crystal; space group; system; functional; remark; bulk modulus [GPa]; lab value
ordered Cd₀.₆Hg₀.₄S₀.₆Se₀.₄; #160; -; PET-MAD-S 1.6+D3(BJ) (machine-learned potential); -; 56; -
cobalt aluminide; #221; in the unit cell of RuAl; PBEsol; -; 92; unstrained CoAl (Pm-3m): bulk modulus = 162 GPa
barium iron tantalate; #123; -; MACE-MPA-0 (machine-learned potential); not the ground state; 141; -
Mn5CdS; P4/mmm; -; MACE-MPA-0 (machine-learned potential); -; 86; -